Simulation summary

Formula & Symmetry & Case & experiment & Functional & Remark & Result \\
\hline
Ta2AlC MAX phase & - & - & - & RPBE & without LO-TO splitting & highest zone-center phonon 650 cm-1 \\
spinel LiTi2O4 & Fd-3m & - & - & r2SCANh & - & theoretical band gap 0.00 eV \\
hcp Re & P63/mmc & - & volume = 14.71 Å³/atom (diffraction) & BEEF-vdW & - & volume 15.0 Å³/atom \\
hexagonal Ce2O3 & - & after r2SCAN+U structural relaxation & band gap = 2.4 eV (optical measurement) & LC-ωPBE & - & theoretical band gap 8.56 eV \\